Calculations on tetragonal ordered Sr<sub>0.5</sub>Ca<sub>0.5</sub>HfO<sub>3</sub> in I-42m (ε<sub>biax</sub> = -1.2% in the (001) plane) with DFT-PBEsol yield a mean electron mass of 0.86 m_e.
Calculations on cubic vanadium nickel silicide (VNiSi) in F-43m with SevenNet-0 (machine-learned potential) yield a longitudinal speed of sound in a polycrystal of 6.313 km/s, a transverse speed of sound in a polycrystal of 2.651 km/s and an elastic Debye temperature of 374.1 K.
With DFT-PBE, we obtain for La2Co3Si2 in P21/c a volume of 18.4 Å³/atom.
With DFT-PBE, we obtain for hexagonal neodymium iron chromium selenide (Nd<sub>3</sub>FeCrSe<sub>7</sub>) in P6<sub>3</sub> a volume of 24.8 Å³/atom.
With DFT-PBEsol, we obtain for tetragonal Y<sub>2</sub>PCl<sub>3</sub> in P4/mmm a volume of 26.1 Å³/atom.
In experiments on Zr3N4 (cubic (c-Zr3N4), I-43d), the band gap is 1.6 eV. With DFT-PBE, we obtain for spinel Zr<sub>3</sub>N<sub>4</sub> a calculated band gap of 0.56 eV.
Calculations on hexagonal Hf<sub>3</sub>Ru<sub>3</sub>BiAsP in P-6 (pressure: 10 GPa) with DFT-PBEsol yield a lattice constant a of 6.562 Å, a lattice constant c of 3.831 Å, a density of 13.41 g/cm³, a mean distance to the nearest neighbour of 2.513 Å, a shortest distance from P to its first shell of neighbours of 2.393 Å and a longest distance from P to its first shell of neighbours of 2.624 Å.
Calculations on monoclinic niobium vanadium oxide (NbVO<sub>5</sub>) in Cm (ε<sub>biax</sub> = +1.2% in the (010) plane) with DFT-PBEsol yield an energy relative to the unstrained cell of 2.056 meV/atom and a mean in-plane stress, positive in tension of 2.259 GPa.
Calculations on orthorhombic potassium lanthanum titanium oxide (KLaTi<sub>2</sub>O<sub>6</sub>) in Amm2 with SevenNet-l3i5+D3(BJ) (machine-learned potential) (remark: doubtful: the cell is unstable against strain in DFT) yield a bulk modulus of 155 GPa.
With GW (G₀W₀@PBE), we obtain for rhombohedral ordered In<sub>0.5</sub>Ga<sub>0.5</sub>AlSe<sub>3</sub> in R3 (remark: doubtful: the step to a band edge, which was taken from another method's bands, may not hold here) a calculated band gap of 0.87 eV.
When AgSnF6 (P-1) is measured, a = 5.204, b = 5.253, c = 5.632 Å (powder, on the paper's own axes). Calculations on triclinic silver tin fluoride (AgSnF<sub>6</sub>) in P-1 with DFT-PBEsol yield a lattice constant a of 5.215 Å, a lattice constant b of 5.299 Å, a lattice constant c of 5.678 Å, a density of 4.707 g/cm³ and a mean distance to the nearest neighbour of 2.002 Å.
With DFT-PBEsol, we obtain for monoclinic ordered NiP<sub>0.5</sub>As<sub>0.5</sub> in C2/m (pressure: 6 GPa) a density of states at the Fermi level of 0.422 states/eV per atom.